Computed values

compound, space group, theory, result, measured
tetragonal AgGe2NaPt, I-4m2, GGA-PBEsol, C33 118.7 GPa; C44 17.39 GPa; VRH Poisson's ratio 0.402; polycrystalline longitudinal sound velocity 3.440 km/s; transverse acoustic velocity vT in polycrystalline form 1.393 km/s; elastic Debye temperature θD 175.4 K, -
CsK2F3, P-3m1, GGA-PBEsol, C33 46.38 GPa; C44 19.47 GPa; VRH Poisson's ratio 0.281; polycrystalline longitudinal sound velocity 3.793 km/s; transverse acoustic velocity vT in polycrystalline form 2.093 km/s; elastic Debye temperature θD 251.4 K, -
rhombohedral RhS6Sc3, R-3, GGA-PBEsol, C33 124.5 GPa; C44 59.60 GPa; Γ-point frequency of the computational cell's topmost phonon branch 370.9 cm-1; VRH Poisson's ratio 0.240; polycrystalline longitudinal sound velocity 6.016 km/s; transverse acoustic velocity vT in polycrystalline form 3.519 km/s, -
tetragonal Al4AsNP2, P-4m2, HSE, C33 130.2 GPa; C44 67.62 GPa; VRH Poisson's ratio 0.270; Vickers hardness HV from an empirical formula 8.404 GPa; polycrystalline longitudinal sound velocity 7.660 km/s; transverse acoustic velocity vT in polycrystalline form 4.299 km/s, -
tetragonal CdF4Sr, I41/a, r²SCAN, C33 91.24 GPa; C44 26.64 GPa; VRH Poisson's ratio 0.296; polycrystalline longitudinal sound velocity 4.340 km/s; transverse acoustic velocity vT in polycrystalline form 2.336 km/s; elastic Debye temperature θD 318.0 K, -
Ca3Zn, P-6m2, HSE, C33 40.29 GPa; C44 9.41 GPa; VRH Poisson's ratio 0.362; polycrystalline longitudinal sound velocity 3.626 km/s; transverse acoustic velocity vT in polycrystalline form 1.688 km/s; elastic Debye temperature θD 169.6 K, -
CaIr2Al3, P4/mmm, HSE, C33 191.8 GPa; C44 89.17 GPa; VRH Poisson's ratio 0.211; polycrystalline longitudinal sound velocity 5.417 km/s; transverse acoustic velocity vT in polycrystalline form 3.277 km/s; elastic Debye temperature θD 424.7 K, -
trigonal As4B3In3Sb2, P3m1, GGA-PBEsol, C33 147.0 GPa; C44 21.89 GPa; VRH Poisson's ratio 0.338; Vickers hardness HV from an empirical formula 3.549 GPa; polycrystalline longitudinal sound velocity 4.068 km/s; transverse acoustic velocity vT in polycrystalline form 2.013 km/s, -
Hf5Pt3, P-4m2, HSE, C33 348.0 GPa; C44 58.63 GPa; VRH Poisson's ratio 0.321; polycrystalline longitudinal sound velocity 3.951 km/s; transverse acoustic velocity vT in polycrystalline form 2.030 km/s; elastic Debye temperature θD 255.3 K, -
LaTi2NiPd, I4mm, HSE, C33 111.5 GPa; C44 24.19 GPa; VRH Poisson's ratio 0.365; polycrystalline longitudinal sound velocity 4.506 km/s; transverse acoustic velocity vT in polycrystalline form 2.080 km/s; elastic Debye temperature θD 259.3 K, -
rhombohedral H2HfTe, R3m, GGA-PBEsol, C33 222.0 GPa; C44 46.26 GPa; VRH Poisson's ratio 0.227; polycrystalline longitudinal sound velocity 4.438 km/s; transverse acoustic velocity vT in polycrystalline form 2.636 km/s; elastic Debye temperature θD 366.7 K, -
trigonal F6MgSn, P312, GGA-PBEsol, C33 106.8 GPa; C44 48.37 GPa; VRH Poisson's ratio 0.216; polycrystalline longitudinal sound velocity 4.626 km/s; transverse acoustic velocity vT in polycrystalline form 2.785 km/s; elastic Debye temperature θD 393.0 K, -
rhombohedral CuGaMgSr, R3m, GGA-PBEsol, "C33 42.39 GPa; C44 15.40 GPa; orientationally averaged unscreened plasma frequency 4.753 eV; in-plane Drude plasma frequency 5.352 eV; c-axis unscreened plasma energy 3.239 eV; bulk resistivity × MFP, directional mean 13.88 10⁻¹⁶ Ω m²", -
scheelite-type BaMoO4, I41/a, GGA-PBEsol, C33 84.15 GPa; C44 27.81 GPa; VRH Poisson's ratio 0.325; polycrystalline longitudinal sound velocity 4.392 km/s; transverse acoustic velocity vT in polycrystalline form 2.237 km/s; elastic Debye temperature θD 294.1 K, "Debye temperature 295 K (calorimetric, relaxation calorimetry at very low temperatures)"
tetragonal In2NTi6, P4/mmm, GGA-PBEsol, C33 165.7 GPa; C44 83.40 GPa; VRH Poisson's ratio 0.316; polycrystalline longitudinal sound velocity 5.875 km/s; transverse acoustic velocity vT in polycrystalline form 3.046 km/s; elastic Debye temperature θD 405.7 K, -
KSrCO3F, P-6m2, GGA-PBEsol, C33 107.7 GPa; C44 15.86 GPa; VRH Poisson's ratio 0.298; polycrystalline longitudinal sound velocity 5.085 km/s; transverse acoustic velocity vT in polycrystalline form 2.725 km/s; elastic Debye temperature θD 360.1 K, -